DFT results

Task: estimate the r2SCAN meta-GGA result for ScGeH (No. 62).
Answer: magnetic moment per atom 0.00 μB/atom

Q: What does r2SCAN, of the electrons alone, at long wavelengths give for lithium calcium tin telluride (Li4CaSn4Te7) (No. 11)?
A: The refractive index (RI) is 3.755 and the optical anisotropy Δn is 0.790.

Task: estimate the G0W0 with spin-orbit coupling result for indium gallium sulfide (InGaS3) (No. 36).
Answer: theoretical bandgap energy 3.03 eV
Experiment gives InGaS3 (P61) a band gap of 2.73 eV (imaging spectroscopic ellipsometry).

Task: estimate the r2SCAN+rVV10 result for CuGa2Se3I (No. 8).
Answer: calculated density 5.39 g/cm3, E_hull (compound itself excluded from the hull) 19 meV per atom and E_coh 3.40 eV/atom

Q: What does r2SCAN+rVV10 give for KLaS2 (R-3m)?
A: The magnetic moment per atom is 0.00 μB/atom.

Q: What does r2SCAN meta-GGA give for scheelite-type NaTcO4?
A: The high-frequency dielectric constant is 3.05, the frequency of the lowest-lying optical mode is 99 cm^-1, the maximum phonon frequency ω_max at Γ (with NAC) is 966 cm^-1 and the width of the range with a negative dielectric constant within the 770–1250 cm⁻¹ window is 54 cm^-1.

Task: estimate the r2SCAN meta-GGA result for MoTc (Pm-3m).
Answer: heat of formation 0.07 eV/atom

Q: What does r2SCAN meta-GGA give for lithium aluminum sulfide (LiAlS4) (No. 14)?
A: The calculated density is 2.65 g/cm3, the E_hull (compound itself excluded from the hull) is 109 meV per atom and the E_coh is 3.71 eV/atom.